Simulation summary

HSE06 gives the (010) surface of Lu2S2Te (Immm) (5.2 Å film) a computed direct band gap of 3.322 eV.
vdW-DF-cx predicts that an isolated sheet of SnZrSe4 (Imm2) (2L) has a computed direct band gap of 0.385 eV.
vdW-DF-C09 gives an isolated sheet of CaOCl (C2/m) (2L) a computed direct band gap of 2.875 eV.
LDA predicts that the (001) surface of SnS (P4/nmm) (5.7 Å film) has a computed direct band gap of 1.234 eV. As measured, bulk SnS (Pnma) has a smallest direct gap of 1.23 eV (20 K, photoreflectance).
HSEsol gives AlIn4P5(100) surface (I-4m2) (film thickness 4.1 Å) a computed direct band gap of 2.557 eV. Experimentally, Al0.2In0.8P (P63mc) has a band gap of 1.8 eV (nanostructure, 300 K, broad cathodoluminescence peak assigned to the shell).
HSE06 predicts that a sheet of PbBi2S4 (R-3m) (1 layer) has a computed direct band gap of 1.784 eV.
HSE06+D3 predicts that a sheet of InGaSeTe (P3m1) (1 layer) has a computed direct band gap of 1.235 eV.
HSE06 gives HgCu2GeSSe3(010) surface (Cm) (film thickness 16.1 Å) a computed direct band gap of 1.153 eV.